Simulation summary

When cubic Zr₃GeO₈ (P-43m) is calculated with PBEsol, the cell volume per atom is 11 A^3/atom. As measured, Zr3GeO8 (I-42m) has a volume of 10.91 Å³/atom (diffraction).

We ran GFN1-xTB (tight binding) on tetragonal titanium tin sulfide Ti₃SnS₈ (P-4m2) (at 20 GPa) (remark: doubtful: it relaxed to a cell whose proportions differ from the given one's by over 8%) and found that its cell volume per atom is 15 A^3/atom.